Computed values

| formula | space group | case | functional | average volume per atom [Å³/atom] | experiment |
|---|---|---|---|---|---|
| NbTiMo2 | Cmmm, No. 65 | - | DFT-PBEsol | 16 | - |
| BeZn2Se3 | I-4m2, No. 119 | - | PET-OMAD-S (machine-learned potential) | 20 | - |
| TiAgAl2 | P4/mmm, No. 123 | - | PET-OMAD-S (machine-learned potential) | 16 | - |
| hcp Cd | - | - | revPBE+D3(BJ) | 21 | volume = 21.59 Å³/atom (diffraction) |
| cubic ZrN | - | at p = 2.5 GPa | SevenNet-l3i5 (machine-learned potential) | 12 | ZrN (Fm-3m) at ambient pressure: volume = 11.99 Å³/atom (diffraction) |
| rock-salt MgSe | Fm-3m, No. 225 | at p = 6 GPa | DFT-r2SCAN | 19 | - |
| rock-salt HfC | - | at p = 8 GPa | DFT-r2SCAN | 12 | - |
| H-phase Ti2AlN | - | (0001) biaxial strain, ε = +1.2% | WC | 13 | - |
| zinc-blende AlP | F-43m, No. 216 | at p = 4 GPa | GFN1-xTB (tight binding) | 20 | - |
| hexagonal close-packed Re | - | - | PET-OMAD-S (machine-learned potential) | 15 | volume = 14.71 Å³/atom (diffraction) |
| tetragonal ZrH2 | - | -2.4% strain applied along the [100] axis | PET-OMAD-S (machine-learned potential) | 9 | unstrained ZrH2 (I4/mmm): volume = 9.13 Å³/atom (diffraction) |
| 2H-Si | - | (0001) biaxial strain, ε = +3% | spline MEAM (force field) | 21 | unstrained Si (Fd-3m): volume = 20.02 Å³/atom (298 K, diffraction) |